Within optB88-vdW, ε-InSe is found to have a calculated smallest direct gap of 0.315 eV. As measured, it has a band gap of 1.31 eV (4 K, near-band-edge photoluminescence peak).